First-principles data

Measurements on GaFe3 (Pm-3m) find a = 3.679 Å (diffraction). L12 GaFe3 (Pm-3m) was studied in r2SCAN, where its length of lattice vector a equals 3.641 Å. Within optB88-vdW, a Si dopant on an Al site in Al4Zn3Ba (P4/mmm) (1 in 16) is found to have a mean density of states in a window of roughly ±0.4 eV centred on EF of 0.338 states/eV per atom.